Relaxed structures from a DFT study of Sr on Si's site in Si2CN4 (Aea2)

They can include metastable forms and reference structures, such as a clean host or a free molecule. Learned potentials proposed many of the starting structures, and made any amorphous part.

A periodic cell (C12N48Si23Sr, charge -2), relaxed in DD-RSH-CAM with forces of up to 0.14 eV/Å left:
84
Lattice="10.9346 0 0 5.4673 -6.963 -7.2743 5.4673 6.963 -7.2743" pbc="T T T"
C 16.374 0.046 -14.403
C 10.899 -0.531 -13.369
N 10.944 0.274 -12.525
N 13.834 -1.116 -11.973
C 19.074 -0.013 -11.957
N 18.869 1.161 -11.955
N 19.233 -1.197 -11.928
C 13.715 0.07 -11.852
N 13.621 1.247 -11.695
Si 7.658 -4.117 -9.759
Si 13.173 -4.073 -9.712
Si 10.404 -2.778 -9.722
Si 15.905 -2.791 -9.739
Si 16.942 2.848 -9.731
Si 11.49 2.853 -9.733
Si 8.737 4.142 -9.7
Si 14.228 4.194 -9.71
N 10.714 -1.127 -9.51
N 16.177 -1.119 -9.524
C 10.945 0.043 -9.52
C 16.387 0.047 -9.532
N 16.591 1.225 -9.497
N 11.171 1.212 -9.447
N 17.101 -3.761 -9.208
N 11.656 -3.715 -8.977
N 8.924 -3.221 -8.976
N 14.388 -3.145 -8.958
N 12.981 3.27 -8.959
N 10.246 3.775 -8.951
N 15.722 3.784 -8.964
N 7.504 3.207 -8.944
Sr 5.712 -5.115 -7.317
Si 11.483 -4.091 -7.305
Si 8.724 -2.891 -7.276
Si 14.209 -2.745 -7.271
Si 7.684 2.785 -7.287
Si 13.136 2.871 -7.298
Si 15.914 4.13 -7.294
Si 10.397 4.178 -7.295
N 13.648 -1.133 -7.182
N 11.109 -5.743 -7.129
N 8.38 -1.207 -7.11
C 8.224 -0.032 -7.121
C 13.561 0.05 -7.15
N 8.077 1.16 -7.092
N 13.457 1.238 -7.079
N 5.388 5.742 -7.139
N 10.704 5.834 -7.097
N 10.306 -3.113 -6.553
N 8.888 3.786 -6.553
N 14.392 3.776 -6.556
N 7.674 -3.882 -6.488
N 12.981 -3.757 -6.546
N 15.609 -3.046 -6.472
N 6.171 3.116 -6.532
N 11.641 3.27 -6.536
Si 7.728 -4.099 -4.862
Si 13.155 -4.13 -4.877
Si 4.928 -2.791 -4.875
Si 10.431 -2.761 -4.879
Si 11.478 2.885 -4.859
Si 8.732 4.215 -4.892
Si 14.222 4.15 -4.896
Si 6.02 2.823 -4.849
C 10.935 0.064 -4.683
N 11.065 1.248 -4.676
N 10.798 -1.12 -4.644
N 5.236 -1.137 -4.495
C 5.468 0.025 -4.54
N 5.7 1.201 -4.52
N 13.05 3.137 -4.192
N 10.24 3.866 -4.167
N 6.201 -3.703 -4.105
N 11.654 -3.716 -4.117
N 3.441 -3.233 -4.063
N 8.94 -3.112 -4.092
N 7.527 3.24 -4.113
N 4.799 3.813 -4.128
N 2.934 -1.172 -2.226
N 8.403 -1.118 -2.214
C 2.706 -0.002 -2.213
C 8.242 0.06 -2.223
N 8.1 1.248 -2.176
N 2.457 1.165 -2.142

A periodic cell (C12N48Si23Sr, charge -1, net moment 1 μB), relaxed in DD-RSH-CAM with forces of up to 0.13 eV/Å left:
84
Lattice="10.9346 0 0 5.4673 -6.963 -7.2743 5.4673 6.963 -7.2743" pbc="T T T"
C 16.383 0.031 -14.398
C 10.931 -0.509 -13.355
N 11.002 0.323 -12.539
N 13.841 -1.12 -11.984
C 19.081 -0.009 -11.951
N 18.87 1.165 -11.963
N 19.253 -1.191 -11.91
C 13.747 0.065 -11.932
N 13.698 1.26 -11.851
Si 7.648 -4.118 -9.753
Si 13.185 -4.071 -9.705
Si 10.422 -2.779 -9.735
Si 15.914 -2.769 -9.733
Si 11.488 2.851 -9.716
Si 16.933 2.861 -9.721
Si 8.738 4.152 -9.698
Si 14.218 4.204 -9.693
N 10.713 -1.131 -9.491
N 16.167 -1.099 -9.535
C 10.954 0.038 -9.516
C 16.375 0.067 -9.53
N 11.192 1.205 -9.457
N 16.575 1.245 -9.48
N 17.116 -3.718 -9.169
N 11.661 -3.719 -8.976
N 8.932 -3.219 -8.987
N 14.4 -3.142 -8.95
N 12.982 3.265 -8.951
N 10.245 3.774 -8.951
N 15.72 3.813 -8.962
N 7.499 3.226 -8.945
Sr 16.439 -5.242 -7.493
Si 11.489 -4.113 -7.31
Si 8.754 -2.816 -7.333
Si 14.231 -2.749 -7.262
Si 7.675 2.807 -7.293
Si 13.143 2.863 -7.286
Si 15.911 4.146 -7.286
Si 10.402 4.168 -7.291
N 11.124 -5.758 -7.131
N 8.305 -1.215 -7.063
N 13.709 -1.134 -7.14
C 8.179 -0.025 -7.11
C 13.598 0.046 -7.127
N 8.055 1.158 -7.111
N 13.468 1.232 -7.076
N 5.38 5.759 -7.123
N 10.703 5.822 -7.085
N 7.638 -3.859 -6.503
N 12.973 -3.738 -6.542
N 10.249 -3.184 -6.546
N 15.636 -3.116 -6.468
N 6.171 3.125 -6.524
N 11.64 3.255 -6.53
N 8.893 3.772 -6.545
N 14.391 3.784 -6.55
Si 13.146 -4.13 -4.874
Si 4.914 -2.804 -4.874
Si 10.424 -2.77 -4.877
Si 11.482 2.874 -4.854
Si 8.745 4.196 -4.885
Si 14.221 4.152 -4.888
Si 7.718 -4.107 -4.791
Si 6.024 2.811 -4.842
N 10.776 -1.128 -4.705
C 10.924 0.056 -4.699
N 11.062 1.238 -4.651
C 5.476 0.011 -4.557
N 5.244 -1.152 -4.528
N 5.715 1.186 -4.525
N 13.052 3.131 -4.183
N 10.251 3.863 -4.157
N 6.2 -3.706 -4.099
N 11.643 -3.715 -4.113
N 3.433 -3.23 -4.06
N 8.927 -3.103 -4.085
N 7.537 3.233 -4.108
N 4.804 3.807 -4.132
N 2.95 -1.155 -2.232
N 8.382 -1.112 -2.222
C 2.698 0.008 -2.193
C 8.251 0.069 -2.211
N 2.419 1.17 -2.09
N 8.157 1.262 -2.134

A periodic cell (C12N48Si23Sr), relaxed in DD-RSH-CAM:
84
Lattice="10.9346 0 0 5.4673 -6.963 -7.2743 5.4673 6.963 -7.2743" pbc="T T T"
C 16.393 0.019 -14.38
C 10.904 -0.478 -13.331
N 10.97 0.392 -12.556
N 13.801 -1.143 -11.982
N 19.258 -1.182 -11.897
C 13.735 0.042 -11.931
C 19.08 -0.003 -11.934
N 18.866 1.173 -11.945
N 13.708 1.238 -11.849
Si 15.907 -2.723 -9.75
Si 7.629 -4.083 -9.733
Si 13.189 -4.087 -9.713
Si 10.43 -2.792 -9.73
Si 11.491 2.834 -9.692
Si 16.934 2.893 -9.716
Si 8.743 4.173 -9.699
Si 14.219 4.205 -9.693
N 10.735 -1.148 -9.478
N 16.114 -1.052 -9.548
C 10.96 0.025 -9.499
C 16.357 0.107 -9.532
N 16.587 1.277 -9.467
N 11.185 1.195 -9.438
N 17.114 -3.629 -9.114
N 11.67 -3.738 -8.969
N 8.944 -3.232 -8.976
N 14.386 -3.112 -8.965
N 10.249 3.788 -8.955
N 15.721 3.841 -8.952
N 7.505 3.252 -8.947
N 12.988 3.26 -8.944
Sr 16.487 -5.42 -7.664
Si 11.492 -4.136 -7.306
Si 8.76 -2.826 -7.322
Si 14.156 -2.729 -7.31
Si 7.672 2.799 -7.298
Si 13.142 2.881 -7.277
Si 10.396 4.164 -7.284
Si 15.907 4.16 -7.273
N 11.171 -5.776 -7.108
N 8.298 -1.228 -7.057
N 13.865 -1.105 -7.074
C 8.167 -0.039 -7.12
C 13.654 0.069 -7.092
N 8.03 1.143 -7.137
N 13.445 1.234 -7.059
N 5.368 5.778 -7.096
N 10.677 5.819 -7.072
N 7.64 -3.879 -6.505
N 12.991 -3.735 -6.531
N 10.264 -3.191 -6.546
N 6.168 3.13 -6.532
N 11.64 3.256 -6.527
N 8.892 3.753 -6.548
N 14.389 3.787 -6.535
N 15.575 -3.253 -6.448
Si 13.137 -4.133 -4.852
Si 10.42 -2.763 -4.877
Si 6.019 2.816 -4.855
Si 11.47 2.879 -4.851
Si 8.731 4.181 -4.892
Si 14.215 4.155 -4.873
Si 7.735 -4.133 -4.794
Si 4.956 -2.818 -4.809
N 5.323 -1.179 -4.723
N 10.767 -1.118 -4.729
C 5.502 0 -4.66
C 10.915 0.066 -4.699
N 5.687 1.173 -4.563
N 11.054 1.247 -4.621
N 13.032 3.146 -4.164
N 10.24 3.87 -4.156
N 6.217 -3.729 -4.081
N 11.649 -3.692 -4.108
N 3.453 -3.22 -4.076
N 8.929 -3.115 -4.081
N 7.529 3.209 -4.111
N 4.802 3.795 -4.125
N 2.981 -1.116 -2.281
N 8.357 -1.11 -2.231
C 2.667 0.03 -2.202
C 8.263 0.071 -2.205
N 2.315 1.175 -2.063
N 8.219 1.27 -2.108

A periodic cell (C12N48Si23Sr, charge +1, net moment 3 μB), relaxed in DD-RSH-CAM with forces of up to 0.17 eV/Å left:
84
Lattice="10.9346 0 0 5.4673 -6.963 -7.2743 5.4673 6.963 -7.2743" pbc="T T T"
C 16.385 0.043 -14.388
C 10.915 -0.619 -13.279
N 10.985 0.219 -12.437
N 19.235 -1.189 -11.952
N 13.847 -1.14 -11.952
C 13.747 0.047 -11.954
C 19.073 -0.002 -11.969
N 18.924 1.18 -11.977
N 13.629 1.238 -11.945
Si 7.73 -4.134 -9.772
Si 15.844 -2.675 -9.768
Si 13.183 -4.088 -9.706
Si 10.442 -2.758 -9.74
Si 11.472 2.867 -9.727
Si 16.965 2.878 -9.742
Si 8.746 4.172 -9.719
Si 14.215 4.197 -9.702
N 10.715 -1.119 -9.473
N 16.218 -1.083 -9.483
C 10.936 0.056 -9.494
C 16.429 0.088 -9.504
N 11.15 1.227 -9.46
N 16.644 1.253 -9.479
N 17.134 -3.637 -9.164
N 11.662 -3.719 -8.984
N 8.937 -3.209 -8.988
N 14.403 -3.137 -8.959
N 12.973 3.265 -8.965
N 10.245 3.815 -8.962
N 15.72 3.779 -8.96
N 7.508 3.262 -8.946
Sr 16.448 -5.214 -7.435
Si 11.497 -4.111 -7.314
Si 8.775 -2.8 -7.322
Si 14.234 -2.739 -7.264
Si 7.702 2.8 -7.305
Si 13.109 2.85 -7.306
Si 15.875 3.97 -7.289
Si 10.396 4.193 -7.296
N 11.145 -5.752 -7.123
N 8.308 -1.212 -7.072
N 13.758 -1.123 -7.138
C 8.189 -0.023 -7.124
C 13.603 0.051 -7.125
N 8.067 1.159 -7.138
N 13.432 1.232 -7.075
N 10.679 5.838 -7.066
N 5.342 5.681 -7.03
N 12.987 -3.735 -6.554
N 10.262 -3.174 -6.551
N 14.372 3.764 -6.553
N 7.619 -3.834 -6.53
N 15.653 -3.13 -6.494
N 6.189 3.115 -6.523
N 11.631 3.267 -6.537
N 8.895 3.775 -6.544
Si 13.158 -4.112 -4.888
Si 4.93 -2.794 -4.896
Si 10.427 -2.768 -4.883
Si 11.476 2.859 -4.88
Si 8.736 4.174 -4.887
Si 14.21 4.154 -4.887
Si 7.716 -4.096 -4.812
Si 6.022 2.798 -4.829
N 10.769 -1.124 -4.7
C 10.923 0.056 -4.69
N 5.272 -1.155 -4.553
C 5.468 0.013 -4.566
N 11.065 1.24 -4.621
N 5.662 1.197 -4.511
N 13.043 3.124 -4.175
N 6.192 -3.726 -4.121
N 11.654 -3.712 -4.126
N 3.443 -3.205 -4.081
N 8.931 -3.123 -4.089
N 7.532 3.219 -4.106
N 4.804 3.827 -4.142
N 10.254 3.845 -4.142
N 2.926 -1.115 -2.254
N 8.438 -1.113 -2.189
C 2.628 0.025 -2.192
C 8.284 0.066 -2.19
N 8.191 1.262 -2.11
N 2.268 1.178 -2.048

A periodic cell (C12N48Si23Sr, charge +1, net moment 1 μB), relaxed in HSE06 with forces of up to 0.18 eV/Å left:
84
Lattice="10.9346 0 0 5.4673 -6.963 -7.2743 5.4673 6.963 -7.2743" pbc="T T T"
C 16.388 0.04 -14.367
C 10.92 -0.58 -13.235
N 10.965 0.269 -12.391
N 18.925 1.183 -11.952
N 13.826 -1.152 -11.93
N 19.188 -1.206 -11.913
C 13.75 0.044 -11.936
C 19.053 -0.009 -11.942
N 13.656 1.243 -11.92
Si 7.714 -4.138 -9.772
Si 15.854 -2.671 -9.77
Si 16.964 2.892 -9.751
Si 13.183 -4.086 -9.719
Si 10.436 -2.761 -9.747
Si 11.482 2.861 -9.733
Si 8.761 4.168 -9.738
Si 14.216 4.204 -9.72
C 10.938 0.052 -9.458
C 16.417 0.1 -9.472
N 10.734 -1.133 -9.436
N 16.23 -1.081 -9.441
N 11.135 1.233 -9.415
N 16.602 1.279 -9.447
N 17.116 -3.658 -9.17
N 11.651 -3.742 -9.004
N 8.925 -3.202 -9.003
N 14.387 -3.104 -8.984
N 7.525 3.245 -8.971
N 12.995 3.244 -8.979
N 10.267 3.834 -8.979
N 15.738 3.835 -8.98
Sr 16.433 -5.284 -7.494
Si 11.492 -4.111 -7.326
Si 8.741 -2.822 -7.327
Si 14.241 -2.745 -7.28
Si 7.706 2.796 -7.322
Si 13.128 2.852 -7.312
Si 15.887 4.027 -7.301
Si 10.403 4.187 -7.304
N 11.121 -5.742 -7.1
N 8.257 -1.234 -7.056
N 13.755 -1.133 -7.105
C 8.168 -0.036 -7.11
C 13.637 0.054 -7.093
N 8.08 1.159 -7.119
N 13.506 1.246 -7.034
N 5.374 5.727 -7.008
N 10.711 5.824 -7.038
N 7.595 -3.885 -6.564
N 12.995 -3.749 -6.573
N 10.255 -3.161 -6.573
N 11.632 3.24 -6.553
N 8.893 3.783 -6.562
N 14.372 3.81 -6.57
N 15.678 -3.166 -6.529
N 6.186 3.125 -6.546
Si 13.155 -4.115 -4.899
Si 4.944 -2.812 -4.918
Si 10.419 -2.768 -4.899
Si 11.48 2.858 -4.885
Si 8.742 4.173 -4.898
Si 14.209 4.156 -4.889
Si 7.71 -4.101 -4.843
Si 6.022 2.803 -4.848
N 10.792 -1.132 -4.688
C 10.913 0.059 -4.678
N 5.297 -1.172 -4.576
C 5.467 0.01 -4.585
N 11.024 1.254 -4.599
N 5.633 1.204 -4.524
N 13.057 3.09 -4.189
N 4.817 3.852 -4.159
N 10.272 3.875 -4.159
N 6.189 -3.751 -4.132
N 11.643 -3.723 -4.145
N 3.444 -3.194 -4.111
N 8.915 -3.104 -4.115
N 7.544 3.195 -4.128
N 2.918 -1.131 -2.252
N 8.408 -1.115 -2.168
C 2.627 0.019 -2.182
C 8.281 0.073 -2.172
N 8.219 1.277 -2.085
N 2.271 1.176 -2.023
